In the lab, Sm2O3 (B-form, C2/m) shows an optical gap of 5.04 eV (film, 298 K, UV absorption edge). When B-type samarium oxide is calculated with B3LYP (remark: 4f levels left out), the calculated band gap E<sub>g</sub> is 5.58 eV.
Measurements on PdSe2 (Pbca) find a band gap of 0.5 eV (layered pentagonal, optical transmission and reflection). We ran PBEsol with its own U and V on orthorhombic palladium diselenide (geometry from r2SCAN plus rVV10 nonlocal correlation) and found that its calculated band gap E<sub>g</sub> is 0.29 eV.
When Dy2O3 (Ia-3) is measured, the band gap is 4.9 eV (optical edge). When Dy2O3 (Ia-3) is calculated with LAK (remark: 4f levels left out), the calculated band gap E<sub>g</sub> is 4.44 eV.
Experimentally, CsTbCdSe3 (Cmcm) has a band gap of 2.6 eV (single crystal, (001) face). We ran G0W0 from r²SCAN on CsTbCdSe<sub>3</sub> (No. 63) (geometry from r2SCAN plus rVV10 nonlocal correlation) (remark: 4f levels left out) and found that its calculated band gap E<sub>g</sub> is 3.70 eV.
In the lab, As2O3 (P21/c) shows a band gap of 4.0 eV (monoclinic). We ran HSE06 on claudetite I (arsenic trioxide) and found that its calculated band gap E<sub>g</sub> is 5.39 eV.
We ran BEEF-vdW on Rb<sub>2</sub>AgVS<sub>4</sub> (No. 70) and found that its calculated band gap E<sub>g</sub> is 1.39 eV.
We ran B3LYP on α-manganese sulfide and found that its calculated band gap E<sub>g</sub> is 3.16 eV.
When Cd<sub>4</sub>As<sub>2</sub>Br<sub>3</sub> (No. 205) is calculated with vdW-DF2, the calculated band gap E<sub>g</sub> is 0.55 eV.
We ran HSE06 on chloropyromorphite (lead chlorophosphate) and found that its calculated band gap E<sub>g</sub> is 4.65 eV.
When GeS2 (amorphous) is measured, the optical gap is 3.2 eV (298 K, approximate). When β-germanium disulfide is calculated with HSE06+D3, the calculated band gap E<sub>g</sub> is 3.50 eV.
Experimentally, Ba2YInSe5 (Cmc21) has a band gap of 2.31 eV (powder, diffuse reflectance). We ran r2SCAN on Ba<sub>2</sub>YInSe<sub>5</sub> (No. 36) and found that its calculated band gap E<sub>g</sub> is 1.62 eV.
When SiS2-type beryllium chloride is calculated with HSE06, the calculated band gap E<sub>g</sub> is 7.64 eV.
As measured, AlVTe2O8 (P21/c) has a band gap of 2.9 eV (UV-vis diffuse reflectance). We ran PBE0 on AlVTe<sub>2</sub>O<sub>8</sub> (No. 14) (geometry from r2SCAN plus rVV10 nonlocal correlation) and found that its calculated band gap E<sub>g</sub> is 4.69 eV.
When magnetite (iron(II,III) oxide) (No. 227) is calculated with B3LYP, the calculated band gap E<sub>g</sub> is 0.91 eV.
Experiment gives Na2ZnGe2S6 (Cc) a band gap of 3.25 eV. We ran HSE06 on Na<sub>2</sub>ZnGe<sub>2</sub>S<sub>6</sub> (No. 9) (remark: it relaxed far from the starting structure) and found that its calculated band gap E<sub>g</sub> is 3.53 eV.
When cryolite (sodium hexafluoroaluminate) is calculated with HSE06+D3, the calculated band gap E<sub>g</sub> is 9.48 eV.
When ytterbium phosphate (YbPO<sub>4</sub>) (No. 141) is calculated with r²SCAN0, the calculated band gap E<sub>g</sub> is 6.62 eV.
Experimentally, Hg7InS6Cl5 (triclinic) has a band gap of 2.54 eV. When Hg<sub>7</sub>InS<sub>6</sub>Cl<sub>5</sub> (No. 2) (geometry from r2SCAN plus rVV10 nonlocal correlation) is calculated with r²SCAN0, the calculated band gap E<sub>g</sub> is 3.39 eV.
In experiments on LiCaAlF6 (P-31c), the optical gap is 10.7 eV (optical absorption edge). We ran BEEF-vdW on LiCaAlF6 (P-31c) and found that its calculated band gap E<sub>g</sub> is 7.87 eV.
When double perovskite barium zinc tungstate (geometry: r2SCAN) is calculated with CAM-B3LYP, the calculated band gap E<sub>g</sub> is 7.60 eV.
We ran HSE06 with spin-orbit coupling on CsCu<sub>2</sub>I<sub>3</sub> (No. 63) (geometry from r2SCAN plus rVV10 nonlocal correlation) and found that its calculated band gap E<sub>g</sub> is 3.11 eV.
We ran revTPSS on MoI2 (Cmce) (remark: it relaxed far from the starting structure) and found that its calculated band gap E<sub>g</sub> is 1.84 eV.
We ran DD-r²SCANH on Ba<sub>3</sub>Er<sub>2</sub>P<sub>4</sub>S<sub>16</sub> (No. 60) (geometry: r2SCAN) (remark: 4f levels left out) and found that its calculated band gap E<sub>g</sub> is 4.10 eV.
When covellite CuS (P63/mmc) is calculated with B3LYP, the calculated band gap E<sub>g</sub> is 0.00 eV.